First-principles data

GeSi3O8 (C2) | DFT (PBEsol) | volume: 15 Å³ per atom
Sr2TiSnO6 (C2/m) | DFT (PBEsol) | calculated smallest direct gap: 2.794 eV
PdTe2 (P-3m1), +3.6% biaxial strain in the (0001) plane, other dimensions held | DFT (PBEsol) (remark: without LO-TO splitting) | highest zone-center phonon: 165 cm⁻¹
trigonal Bi₈Se₃Te (P3m1) | r2SCAN meta-GGA (remark: doubtful: it includes the strain energy of another functional's geometry) | formation energy: -0.1 eV per atom
tetragonal Al₁₂AgNiRh₂ (I4/mmm) | DFT (PBEsol) | density of states within about 0.4 eV of the Fermi level: 0.360 states/eV per atom
Hf3ZrO8 (Amm2), -0.8% uniaxial strain along [010] | DFT (PBE) (remark: doubtful: it includes the strain energy of another functional's geometry) | energy relative to the unstrained cell: 2.416 meV/atom
monoclinic PtSnS₄ (P2/m), -1% biaxial strain in the (100) plane | GW (G0W0 from PBE) | calculated smallest direct gap: 2.003 eV
Al₂NCl, two-dimensional crystal | DFT (PBE) | electron affinity: 2.9 eV
TaNbW2Mo2 (Amm2) | PET-OMAD-S (machine-learned potential) | volume: 16 Å³ per atom
rhombohedral FeNiLuO₄ (R3m) | PET-OMat-S (machine-learned potential) | volume: 12 Å³ per atom
tetragonal AlScY₂O₆ (P4/mmm), at 10 GPa | DFT (PBEsol) | lattice constant a: 5.297 Å | lattice constant c: 3.806 Å | density: 5.376 g/cm³ | mean distance to the nearest neighbour: 1.994 Å | mean distance from the Y site to its 12 nearest neighbours: 2.664 Å
rhombohedral Zr₂HfGeO₈ (R3̄m) | DFT (PBEsol) (remark: doubtful) | electron effective mass: 2.04 electron masses
Bi₃SbTe₆, two-dimensional crystal, +2.4% uniaxial strain along a shortest lattice vector | revPBE+D3(BJ) | ionization energy: 5.1 eV
trigonal NbW₃S₇Se (P3m1), -1% biaxial strain in the (0001) plane | r2SCAN+D3(BJ) | strain normal to the (0001) plane: 0.350 %
trigonal ScBiAu₂O₄ (P3̄m1) | vdW-DF-cx (remark: doubtful: it includes the strain energy of another functional's geometry) | formation energy: -1.5 eV per atom
V2CoAu (P4/mmm) | MACE-MPA-0 (machine-learned potential) (remark: without LO-TO splitting) | highest zone-center phonon: 249 cm⁻¹
rhombohedral Fe₇O₈ (R3̄m), -3% uniaxial strain along [0001] | DFT (PBEsol) (remark: doubtful) | density of states within about 0.4 eV of the Fermi level: 0.801 states/eV per atom | energy relative to the unstrained cell: 3.976 meV/atom | uniaxial stress, positive in tension: -3.812 GPa
ZnSe, -1% biaxial strain in the (001) plane | Stillinger-Weber (force field) | energy relative to the unstrained cell: 1.292 meV/atom | mean in-plane stress, positive in tension: -0.911 GPa
AlB5N6 (R32) | PBE+D4 | hole mass (harmonic mean over directions): 0.980 m_e
Ge3Si (P3m1), +1.5% biaxial strain in the (0001) plane | Tersoff (force field) | energy relative to the unstrained cell: 5.768 meV/atom | mean in-plane stress, positive in tension: 2.741 GPa
tetragonal Cs₄F₂ICl (P4/mbm) | DFT-LDA | hole mass (harmonic mean over directions): 1.010 m_e
diamond-cubic Ge (Fd-3m) | r2SCAN meta-GGA | volume: 23 Å³ per atom; vs experiment: volume = 22.63 Å³/atom (298 K, diffraction)
hexagonal W₄VN₅ (P6̄m2) | DFT (PBE) | volume: 10 Å³ per atom
Pb3HfSn2O9 (Cmmm) | r2SCAN meta-GGA (remark: doubtful) | electron effective mass: 0.32 electron masses
monoclinic WAs₂ (C2/m), +3% uniaxial strain along [100] | DFT (PBE) | longest distance from As to its first shell of neighbours: 3.023 Å | mean transverse strain: -0.610 %
tetragonal GaSr₂SbO₆ (P4/mbm) | HSE06@PBE | calculated smallest direct gap: 2.376 eV
beta-Ge₃N₄ | HSE06+D3(BJ) | calculated band gap: 3.5 eV
Pb₂SSe, two-dimensional crystal, -0.75% biaxial strain in its plane | PBE0@PBE | calculated band gap: 2.3 eV
orthorhombic SnSiO₄ (Cmmm), +1% uniaxial strain along [100] | DFT-LDA | volume: 10 Å³ per atom
orthorhombic Ti₂NbZrSi₄ (Pmmm), at 2.5 GPa | r2SCAN meta-GGA | calculated band gap: 0.0 eV
cubic FeNi₃ (Fm3̄m) | DFT (PBE) | mean Fermi velocity: 2.458 10⁵ m/s | largest spin moment on one atom: 2.833 μB; vs experiment: FeNi3 (Cu3Au type (L1_2), Pm-3m): ordered moment = 2.97 μB (for Fe, 298 K, neutron diffraction and magnetization)
hexagonal BN (P6̄m2) | GLLB-SC | calculated band gap: 7.2 eV; vs experiment: optical gap = 6.04 eV (deep-UV cryogenic micro-photoluminescence of the exciton)